C3Fe2SiV3 (P4/mmm) | DFT-r2SCAN | volume 9.8 Å³/atom
YPdSb (P63mc) | DFT-PBE | volume 23.7 Å³/atom
Cs2H5Ru (C2/m) | DFT-r2SCAN | volume 19.0 Å³/atom
S3TaTl (Pnma) | r2SCAN+rVV10 | volume 23.0 Å³/atom [experiment: volume 22.97 Å³/atom (diffraction)]
Ge4La2Li9 (C2/m), spin-paired calculation | r2SCAN+rVV10 | volume 19.2 Å³/atom
BBeLiN2 (Cccm) | DFT-r2SCAN | volume 9.8 Å³/atom
BiO2Tl (I-4) | DFT-PBEsol | volume 23.6 Å³/atom
RbZnP3O9 (R32) | DFT-r2SCAN | volume 16.0 Å³/atom
Bi2O2PtS2 (Immm) | DFT-HSE06 | volume 18.1 Å³/atom
S3Cl (C2/m) | r2SCAN+D3 | volume 26.3 Å³/atom
EuNbO4 (I41/a) | DFT-r2SCAN | volume 12.9 Å³/atom
AsNiY4 (P21/m) | DFT-r2SCAN | volume 24.6 Å³/atom
AgSbSe4Tl2 (R3m) | DFT-r2SCAN | volume 25.9 Å³/atom
sarcopside-type nickel phosphate | r2SCAN+rVV10 | volume 10.4 Å³/atom [experiment: volume 10.65 Å³/atom (diffraction)]
AgO2Rb3 (Ibam) | DFT-r2SCAN | volume 23.9 Å³/atom [experiment: AgO2Rb3 (P212121): volume 24.55 Å³/atom (diffraction)]
boron phosphate (C2221) | DFT-r2SCAN | volume 10.2 Å³/atom [experiment: BPO4 (P3121): volume 9.48 Å³/atom (diffraction)]
rubidium hydroxide (I4/m) | DFT-r2SCAN | volume 14.8 Å³/atom
Li3Sn4Zn2 (P63/mmc) | DFT-r2SCAN | volume 21.6 Å³/atom [experiment: volume 21.82 Å³/atom (293 K, diffraction)]
ClF3Ge (Cmc21) | r2SCAN+D4 | volume 19.1 Å³/atom
Ag2BaS4Si (I-42m) | DFT-HSE06 | volume 23.3 Å³/atom
BClO3Si (P-1) | DFT-r2SCAN | volume 17.4 Å³/atom
F6K2MnNa (I4/m) | r2SCAN+U | volume 14.2 Å³/atom
Sn (Pm-3m) | DFT-r2SCAN | volume 28.5 Å³/atom [experiment: Sn (I41/amd): volume 27.05 Å³/atom (diffraction)]
BeC2Sc2 (I4/mmm) | r2SCAN+rVV10 | volume 12.6 Å³/atom
Cs2GeHgTe4 (I-42m) | r2SCAN+rVV10 | volume 37.8 Å³/atom
CuF6Ga (P42nm) | DFT-r2SCAN | volume 11.3 Å³/atom
B4TiY (P6/mmm) | DFT-r2SCAN | volume 10.2 Å³/atom
F4HNP2 (C2/c) | r2SCAN+D4 | volume 14.7 Å³/atom [experiment: F4HNP2 (P21/c): volume 15.32 Å³/atom (diffraction)]
CrHfF6 (I4/mmm) | r2SCAN+U+rVV10 | volume 17.1 Å³/atom
Fe5Sc3O12 (P1) | DFT-r2SCAN | volume 10.7 Å³/atom
ditellurium chloride (P-1), spin-paired calculation | r2SCAN+D4 | volume 33.9 Å³/atom
vanadium dioxide (Pca21) | r2SCAN+U | volume 9.8 Å³/atom [experiment: VO2 (P21/c): volume 9.84 Å³/atom (diffraction)]